DFT results

Formula; Space group; Case; Method; Remark; Result; lab value
Cu₃Ba₂S₅; Cmmm; +3% biaxial strain in (001), no Poisson relaxation; r²SCAN; -; minimum optical phonon frequency ω_min at the Γ point (imaginary modes negative) -52.66 cm⁻¹; -
PdSrAs; P6₃/mmc; constrained to the SrPdP lattice; HSE; -; D(E) averaged from about 0.2 eV below to about 0.2 eV above EF 0.310 states/eV per atom; -
Mg2BeHgZn2S6; C2; -; r²SCAN; -; "density 3.927 g/cm^3; average nearest-neighbor distance ⟨dNN⟩ 2.290 Å; length of lattice vector a 5.496 Å; b-axis lattice constant 16.26 Å; lattice parameter c 5.502 Å; β (conventional cell) 90.19 degrees"; -
Li₄RbCsAsP; Pmm2; -; PET-MAD-S 1.6+D3(BJ) (machine-learned potential); -; minimum optical phonon frequency ω_min at the Γ point (imaginary modes negative) 53.09 cm⁻¹; -
HgBa₂S₂Br₂; C2/m; -; HISS+SOC; -; calculated energy gap 4.56 eV; -
AlCuPt₂; P4/mmm; -; GGA-PBEsol; -; E_form -0.71 eV atom⁻¹; -
magnesium germanium diphosphide (MgGeP₂); P4̄m2; uniaxial [100] strain of -1%; r²SCAN; -; minimum optical phonon frequency ω_min at the Γ point (imaginary modes negative) 106.3 cm⁻¹; -
Y4BNS2; P2/m; -; GGA-PBEsol; -; bulk resistivity at room temperature 46.5 μΩ·cm; -
Sr₄SbTe₂Cl; I4/mmm; (100) plane strained biaxially by -2.4%; GGA-PBEsol; without LO-TO splitting; highest-frequency Γ mode without LO–TO splitting 162 cm⁻¹; -
Ta3MoGe2C2; P3m1; -; r²SCAN; -; "density 12.05 g/cm^3; average nearest-neighbor distance ⟨dNN⟩ 2.306 Å; length of lattice vector a 3.246 Å; lattice parameter c 12.20 Å; ⟨d⟩ from the Ge site to its 12 NNs 2.963 Å"; -
AlAu₂Mg; Fm3̄m; -; GGA-PBEsol; -; bulk modulus 117 GPa; -
moly disilicide (MoSi₂); P4/mmm; -; DFT-LDA; without LO-TO splitting; highest-frequency Γ mode without LO–TO splitting 450 cm⁻¹; MoSi2 (I4/mmm): highest zone-centre phonon 440 cm⁻¹ (Raman scattering)
L12 Pd₃Pt; -; -; DFT-LDA; -; V/N 14.2 Å^3/atom; -
GaNaS₂; P3̄m1; -; GGA-PBEsol; -; E_form -0.88 eV atom⁻¹; -
Ti₂CO; P3̄m1; constrained to the Ti₂CN lattice; HSE; -; calculated energy gap 0.00 eV; -
NiTa; P4/nmm; (001) plane strained biaxially by +0.75%; HSE; without LO-TO splitting; highest-frequency Γ mode without LO–TO splitting 230 cm⁻¹; -
CdHg4SSe4; I-4m2; -; HSE; -; calculated min. direct gap 0.199 eV; -
wurtzite magnesium telluride; -; (0001) plane strained biaxially by +0.75%; GGA-PBEsol; -; V/N 33.7 Å^3/atom; unstrained MgTe (P63mc): volume 32.42 Å³/atom (diffraction)
Hg₂MgTe₃; Imm2; -; r²SCAN; -; effective mass of electrons 0.06 mₑ; -
GaZr₄Si; I422; -; r²SCAN; without LO-TO splitting; highest-frequency Γ mode without LO–TO splitting 308 cm⁻¹; -
GaTlAg₂SSe₃; P1; -; HSE; -; E_form -0.43 eV atom⁻¹; -
Zn₂Au₅Ag; I4/mmm; -; PET-MAD-S 1.6 (machine-learned potential); -; E_form -0.13 eV atom⁻¹; -
Ga₂Sc₂LuN₅; R3̄m; -; GGA-PBEsol; -; bulk modulus 210 GPa; -
NiAs-type scandium monotelluride; -; uniaxial [11̄00] strain of -1%; AM05; -; "D(E) averaged from about 0.2 eV below to about 0.2 eV above EF 0.834 states/eV per atom; avg. Fermi velocity vF 3.014 10⁵ m/s"; -